{"formula": "PbMgTeO6", "sg": "P42nm", "xc": "r²SCAN", "bulk modulus [GPa]": 155}
{"formula": "Al3AsS3", "sg": "P3m1", "xc": "r2SCAN+rVV10", "bulk modulus [GPa]": 55}
{"formula": "Rb4Co2W2N7", "sg": "P-1", "xc": "r²SCAN", "bulk modulus [GPa]": 41}
{"formula": "Ti3NbN4", "sg": "Cmmm", "xc": "r²SCAN", "bulk modulus [GPa]": 304}
{"formula": "Ta20C19", "sg": "C2/m", "xc": "r²SCAN", "bulk modulus [GPa]": 326}
{"formula": "B3C2N5", "sg": "P3m1", "xc": "r2SCAN+rVV10", "bulk modulus [GPa]": 214}
{"formula": "Ti3MoSiB7", "sg": "Cmcm", "xc": "r²SCAN", "bulk modulus [GPa]": 263}
{"formula": "Zn2Be5O7", "sg": "C2", "xc": "r²SCAN", "bulk modulus [GPa]": 198}
{"formula": "Ni3ZnN", "sg": "Pm-3m", "xc": "r²SCAN", "bulk modulus [GPa]": 216}
{"formula": "BeGeAs2", "sg": "I-42d", "xc": "r2SCAN+rVV10", "bulk modulus [GPa]": 79}
{"formula": "sulvanite-type Cu3TaS4", "xc": "r²SCAN", "bulk modulus [GPa]": 42}
{"formula": "Dy15H4O15F11", "sg": "Cm", "xc": "r²SCAN", "bulk modulus [GPa]": 145}
{"formula": "SrB4O7", "sg": "P2_12_12", "xc": "r²SCAN", "bulk modulus [GPa]": 160}
{"formula": "CaOs2Ge2", "sg": "I4/mmm", "xc": "PBEsol", "bulk modulus [GPa]": 135}
{"formula": "Ag3Ge5As4P2", "sg": "I-42m", "xc": "r²SCAN", "bulk modulus [GPa]": 66}
{"formula": "Mn2CrAl", "sg": "Fm-3m", "xc": "r²SCAN", "bulk modulus [GPa]": 90}
{"formula": "Pt3B", "sg": "P6_322", "xc": "r²SCAN", "bulk modulus [GPa]": 249}
{"formula": "Ti7TcO16", "sg": "P2_1/m", "xc": "r²SCAN", "bulk modulus [GPa]": 194}
{"formula": "NbN", "sg": "Pm-3m", "xc": "r²SCAN", "bulk modulus [GPa]": 266, "experiment": "NbN (hexagonal epsilon-NbN, P63/mmc): bulk modulus = 373.3 GPa (ceramic, 300 K, ultrasonic interferometry)"}
{"formula": "IrPt4Cu9Ga2", "sg": "P4/mmm", "xc": "r2SCAN+rVV10", "bulk modulus [GPa]": 203}
{"formula": "ZnTa2O6", "sg": "R3", "xc": "PBEsol", "bulk modulus [GPa]": 151}
{"formula": "Hf2SnO5", "sg": "P2_1/c", "xc": "r²SCAN", "bulk modulus [GPa]": 80}
{"formula": "Zn2Si5O12", "sg": "C2", "xc": "r²SCAN", "bulk modulus [GPa]": 50}
{"formula": "ZnAl31As31Po", "sg": "R3m", "xc": "PBEsol", "bulk modulus [GPa]": 71}